First-principles data

DFT-LDA run on orthorhombic Zn₄AlGa₃O₁₀ (space group Fmm2, #42) finished: mh* (harmonic average over directions) = 2.772 m_e
AM05 run on Pb7Se2Te5 (space group C2/m) (remark: doubtful) finished: mh* (harmonic average over directions) = 0.116 m_e
DFT-LDA run on monoclinic KLiMg₃O₄ (space group Cm, #8) finished: mh* (harmonic average over directions) = 1.332 m_e
r²SCAN+D3(BJ)-ATM run on monoclinic Au₂HgSiS₃Se (space group Cm, #8) (remark: doubtful: it relaxed to a cell whose proportions differ from the given one's by over 8%) finished: mh* (harmonic average over directions) = 0.421 m_e
HSEsol run on LiLa2RuO6 (space group C2/m) (remark: not the ground state) finished: mh* (harmonic average over directions) = 1.947 m_e, GH = 48.92 GPa, VRH Young's modulus = 129.7 GPa, largest on-site spin moment = 1.779 μB, isotropic Poisson ratio (VRH) = 0.326, longitudinal wave velocity of the polycrystalline aggregate = 5.259 km s⁻¹; vs measured: LiLa2RuO6 (P21/c): ordered moment 2.2 μB (powder, for Ru, neutron diffraction)
DFT-LDA run on orthorhombic BaSr₂O₃ (space group Immm, #71) (remark: doubtful) finished: mh* (harmonic average over directions) = 0.846 m_e
v2-sregTM run on rhombohedral Cd₂Sc₃InO₈ (space group R3̄m, #166) (remark: doubtful) finished: mh* (harmonic average over directions) = 1.675 m_e
DFT-LDA run on elpasolite cesium silver bismuth bromide, P = 1 GPa finished: mh* (harmonic average over directions) = 0.341 m_e
mTASK run on rhombohedral SrCaO₂ (space group R3̄m, #166) finished: mh* (harmonic average over directions) = 0.987 m_e
DFT (PBEsol) run on tetragonal Ba₂ZrSnO₆ (space group P4/mmm, #123) (remark: doubtful) finished: mh* (harmonic average over directions) = 1.336 m_e
SG4 run on Ba2BN2Cl (space group R-3m) (remark: doubtful) finished: mh* (harmonic average over directions) = 2.285 m_e
DFT (PBEsol) run on Ca4BiTe2Br (space group I4/mmm) finished: mh* (harmonic average over directions) = 0.399 m_e, GH = 22.20 GPa, VRH Young's modulus = 55.16 GPa, C11 = 88.65 GPa, C12 = 12.85 GPa, C13 = 13.21 GPa
r²SCAN+D3(BJ) run on rhombohedral Ta₂W₂O₁₁ (space group R3̄m, #166) (remark: doubtful) finished: mh* (harmonic average over directions) = 2.254 m_e
mTASK run on monoclinic Mg₂LiTlSe₄ (space group Cm, #8) finished: mh* (harmonic average over directions) = 0.694 m_e
DFT (r2SCAN) run on orthorhombic BiMoN₃ (space group Pmc2₁, #26) finished: mh* (harmonic average over directions) = 0.537 m_e
SOGGA run on rhombohedral BeCd₂ZnTe₄ (space group R3m, #160) finished: mh* (harmonic average over directions) = 0.224 m_e
v2-sregTM run on hexagonal NaIrS₂ (space group P6₃/mmc, #194) finished: mh* (harmonic average over directions) = 1.108 m_e
DFT (r2SCAN) run on orthorhombic dicalcium aluminate (Ca₂Al₂O₅) (space group Fmmm, #69) (remark: doubtful) finished: mh* (harmonic average over directions) = 1.283 m_e
DFT-LDA run on monoclinic arsenic sulfoiodide (AsSI) (space group C2/m, #12) finished: mh* (harmonic average over directions) = 0.429 m_e
DFT (r2SCAN) run on CaSn2S3 (space group P-3m1) finished: mh* (harmonic average over directions) = 0.206 m_e
hybrid DFT (HSE06) run on rhombohedral Sr₃CaN₂F₂ (space group R3̄m, #166) (remark: doubtful) finished: mh* (harmonic average over directions) = 2.208 m_e
DFT (PBEsol) run on Fr4ClBr3 (space group Pm-3m) (remark: doubtful) finished: mh* (harmonic average over directions) = 1.345 m_e
SCAN run on tetragonal MgCdZn₂Te₄ (space group I4̄, #82) finished: mh* (harmonic average over directions) = 0.258 m_e
vdW-DF3-opt1 run on orthorhombic Ga₃AlSbAs₃ (space group Pmm2, #25) (remark: doubtful: the gap is so narrow that the bands may be inverted) finished: mh* (harmonic average over directions) = 0.055 m_e